DFT results

[DFT-LDA] titanium(III) oxychloride [Pmmn, orthorhombic]: cell volume per atom = 15.2 Å³/atom; vs experiment: volume 17.06 Å³/atom (diffraction)
[BEEF-vdW] CuCrO2 [R-3m]: cell volume per atom = 11.3 Å³/atom; vs experiment: volume 10.91 Å³/atom (diffraction)
[BLYP] Rh3Th7 [P63mc, hexagonal]: ΔEf = -0.68 eV per atom; vs experiment: formation enthalpy -757.3 kJ/mol (hexagonal, 298 K)
[RPBE] spinel silicon nitride: ΔEf = -0.72 eV per atom; vs experiment: formation enthalpy -776 kJ/mol (powder, oxide melt drop solution calorimetry)
[rev-vdW-DF2] VCu2RbS4 [Ama2, orthorhombic]: theoretical minimum direct band gap = 1.21 eV; vs experiment: band gap 1.45 eV (optical measurement)
[PET-OMATPES (a learned potential that was trained on r2SCAN), at its own relaxed structure and not DFT's] K2Si2O5 [Cc]: cell volume per atom = 15.3 Å³/atom; vs experiment: volume 15.15 Å³/atom (150 K, diffraction)
[MS2] Ni2Ti4O [Fd-3m, cubic]: spin magnetic moment μS on the titanium atom = 0.30 μB, spin magnetic moment μS on the nickel atom = 0.27 μB
[DFT (PBEsol)] rhombohedral TiF3 [R-3c]: magnetic moment per atom = 0.25 μB per atom
[r2SCAN0] cristobalite-type boron phosphate [I-4, tetragonal]: cell volume per atom = 10.4 Å³/atom; vs experiment: volume 10.38 Å³/atom (diffraction)
[vdW-DF2] Mn2CaO4 [Pbcm, orthorhombic]: cell length a = 3.283 Å, lattice parameter b = 10.247 Å, lattice parameter c = 9.836 Å; vs experiment: a = 3.159, b = 9.996, c = 9.678 Å (300 K, diffraction, on the paper's own axes)
[DFT (PBEsol)] ZnTm2BaO5 [Pnma, orthorhombic]: electronic dielectric constant = 4.58
[PBE+D3] schreibersite (triiron phosphide): cell length a = 8.937 Å, lattice parameter c = 4.328 Å; vs experiment: a = 9.108 Å (tetragonal)
[r2SCAN+D4] SrGeO3 [Pm-3m]: polycrystalline shear modulus G = 139 GPa, E (polycrystalline average) = 337 GPa, isotropic Poisson ratio ν = 0.214, elastic stiffness constant C11 = 339 GPa, elastic stiffness constant C12 = 125 GPa, elastic stiffness constant C13 = 125 GPa
[vdW-DF2] cubic V4GaS8: elastic stiffness constant C33 = 105 GPa, elastic stiffness constant C44 = 46.9 GPa, elastic stiffness constant C66 = 46.9 GPa
[vdW-DF2] c-zirconia (remark: without LO-TO splitting): maximum zone-center phonon frequency (no LO-TO splitting) = 536 1/cm; vs experiment: ZrO2 (monoclinic, P21/c): highest zone-centre phonon 757 cm⁻¹ (highest Raman-active mode, Raman spectroscopy)
[vdW-DF2] C15 Laves phase Ir2Ce: magnetic moment per atom = 0.00 μB per atom
[DD-RSH-CAM with spin-orbit coupling] LuLa3Se6 [Pnnm, orthorhombic], at the r2SCAN+rVV10 geometry: theoretical energy band gap = 1.04 eV; vs experiment: band gap 1.26 eV (powder, diffuse reflectance)
[rVV10] chalcopyrite copper indium sulfide [I-42d, tetragonal]: cell volume per atom = 22.1 Å³/atom; vs experiment: volume 21.20 Å³/atom (diffraction)
[vdW-DF-cx] rutile osmium dioxide: magnetic moment per atom = 0.00 μB per atom
[vdW-DF2] pyrite-type silicon diphosphide [Pa-3, cubic]: cell length a = 5.925 Å; vs experiment: a = 5.705 Å (pyrite)
[rev-vdW-DF2] CsCl-type PdLu: magnetic moment per atom = 0.00 μB per atom
[rVV10] cobalt disulfide [Pa-3, cubic]: ΔEf = -0.41 eV per atom; vs experiment: formation enthalpy -33.5 kcal/mol (298 K)
[vdW-DF3-opt2] CeB6 [Pm-3m]: cell length a = 4.102 Å; vs experiment: a = 4.13 Å (D2_1 (CaB6 type))
[DFT-LDA] Lu5In3 [P63/mcm]: ΔEf = -0.36 eV per atom
[MS2] CsCl-type ruthenium aluminide: polycrystalline shear modulus G = 116 GPa, E (polycrystalline average) = 297 GPa, isotropic Poisson ratio ν = 0.278, elastic stiffness constant C11 = 346 GPa, elastic stiffness constant C12 = 161 GPa, elastic stiffness constant C13 = 161 GPa; vs experiment: shear modulus 106 GPa (polycrystal, experimental column of Table 8), Young's modulus 271 GPa (polycrystal, experimental column of Table 8), Poisson's ratio 0.28 (polycrystal, experimental column of Table 8)
[DFT-LDA] Ti2AlC MAX phase [P63/mmc]: magnetic moment per atom = 0.00 μB per atom
[HSE06 hybrid DFT] Sc2Cu2Sr3O5S2 [I4/mmm, tetragonal]: cell volume per atom = 15.4 Å³/atom; vs experiment: volume 15.42 Å³/atom (diffraction)
[r2SCAN+U, harmonic] spinel zinc cobaltite (remark: without LO-TO splitting): maximum zone-center phonon frequency (no LO-TO splitting) = 730 1/cm; vs experiment: ZnCo2O4 (spinel, Fd-3m): highest zone-centre phonon 686.31 cm⁻¹ (A1g, highest Raman mode, cation-disordered electrodeposited film, Raman spectroscopy)
[r2SCANh] natisite-type TiLi2GeO5 (remark: of the electrons alone, at long wavelengths): index of refraction (n) = 1.83, birefringence magnitude = 0.0676
[PBE0] BiTl2P2S7 [C2/c, monoclinic]: theoretical energy band gap = 3.65 eV
[PBE0] CdI2-type titanium dichloride [P-3m1, trigonal]: spin magnetic moment μS on the titanium atom = 1.53 μB
[HSE06 hybrid DFT] half-Heusler CoHfSb: theoretical minimum direct band gap = 2.52 eV